First-principles data

| compound | symmetry | method | volume per atom [A^3/atom] | observed |
|---|---|---|---|---|
| δ-WN | P-6m2 | r²SCAN | 10.3 | volume = 10.23 Å³/atom (diffraction) |